Simulation summary

ilmenite (TiFeO$_3$), at the r2SCAN+U geometry / G0W0 from r²SCAN+U / calculated band gap 1.81 eV
Na [Im-3m] / vdW-DF2 / B$_0$ 8 GPa [experiment: bulk modulus = 6.6 GPa (single crystal, 299 K, from single-crystal elastic constants)]
marcasite-type RuP2 [Pnnm] / PBE / unit-cell edge length a 5.140 angstrom [experiment: a = 5.117, b = 5.891, c = 2.871 Å (diffraction, on the paper's own axes)]
C15 Laves phase V$_2$Ta / revPBE / spin magnetic moment μ$_S$ on the tantalum atom 0.00 μ_B / spin magnetic moment μ$_S$ on the vanadium atom 0.00 μ_B
ZnLi$_2$Ge [F$\bar{4}$3m] / r²SCAN0 / heat of formation -0.39 eV per atom
rocksalt SrSe [Fm$\bar{3}$m] / PBEsol / volume 29.8 A^3/atom [experiment: volume = 30.23 Å³/atom (diffraction)]
post-perovskite PtCaO$_3$ / BEEF-vdW / volume 12.0 A^3/atom [experiment: volume = 11.40 Å³/atom (diffraction)]
α-MgH2 [P42/mnm] / vdW-DF3-opt2 / unit-cell edge length a 4.496 angstrom / lattice parameter c 2.999 angstrom [experiment: a = 4.503, c = 3.012 Å (α, rutile type)]
chalcopyrite SnZnP$_2$ / PBE0 / ε$_{inf}$ 9.36 [experiment: electronic permittivity = 8.08 (chalcopyrite, 300 K)]
Sn$_3$HgCs$_2$S$_8$ [P2$_1$2$_1$2$_1$] / BEEF-vdW / calculated band gap 1.80 eV [experiment: band gap = 2.72 eV (orthorhombic)]
pyrite-type NiSe$_2$ / r²SCAN+rVV10 / volume 17.9 A^3/atom [experiment: volume = 17.65 Å³/atom (diffraction)]
VCuLiO$_4$ [Imma] / PBE0 / calculated band gap 4.26 eV [experiment: optical gap = 2.15 eV (single crystal, along b, ellipsometry on cooling)]